Calculated properties

compound  space group  system  method  remark  result  measured
GdN  Fm-3m  (001) surface, 9.8 Å film  DFT-PBEsol  -  density of states N(E) averaged over approximately EF ± 0.2 eV 0.031 states/eV per atom; near-EF spin polarization 58.26 %; largest atomic spin magnetic moment 6.907 μB  -
RuNiSi4  P4/mmm  (101) surface, 12.7 Å film  PET-OMAD-S (machine-learned potential)  doubtful: the cells may differ in a second way, such as a distortion that only some of them made, so their differences needn't come from the stated change  γ_surf 1.2 J/m2  -
MoTi  Pm-3m  neutral Mo vacancy, 32-atom cell  DFT-PBEsol  -  average outward movement of the atoms coordinating the defect site -0.011 Å; largest atomic shift in the host crystal 0.063 Å  -
CdS (cadmium sulfide)  P6_3/mmc  (10-10) surface plane, film 13.2 angstroms in thickness  DFT (r2SCAN)  -  γ_surf 0.6 J/m2  -
Li4NF(001) slab  I4_1/a  film 7.4 angstroms in thickness  hybrid DFT (HSE06)  -  calculated E_gap 1.6 eV  -
ZrN  P63/mmc  -  DFT-PBE  doubtful  Fermi velocity averaged over the Fermi surface 4.635 10⁵ m/s  -
Bi2InSbTe6  -  freestanding sheet  DFT-PBE  doubtful  VBM depth below vacuum 5.2 eV  -
α-tin monoxide  P4/nmm  freestanding sheet, 2-layer stack  DFT (LDA)  -  VBM depth below vacuum 4.5 eV  SnO (P4/nmm): ionisation energy = 4.65 eV (film, p-type, measured in air, photoelectron spectroscopy in air)
MoGe2 (molybdenum digermanide)  -  (001) slab, thickness ≈ 8 Å, As substituted for the outermost Ge  DFT-PBEsol  doubtful  density of states N(E) averaged over approximately EF ± 0.2 eV 0.709 states/eV per atom  -
sapphire (alumina)  -  (10-11) surface plane, film 9.9 angstroms in thickness  HSE06@PBE  -  calculated min. direct gap 5.458 eV  bulk Al2O3 (R-3c): band gap = 9.0 eV
CrB-type strontium monosilicide(001) slab  -  film 8.1 angstroms in thickness  DFT-PBE  -  average distance from each atom to its closest neighbor 2.826 Å; slab thickness d between the centres of the outermost atoms 6.598 Å; shortest nearest-neighbor distance 2.387 Å  -
Pd3PtGe2Si2  Pm  -  DFT-PBE  -  density of states N(E) averaged over approximately EF ± 0.4 eV 0.265 states/eV per atom  -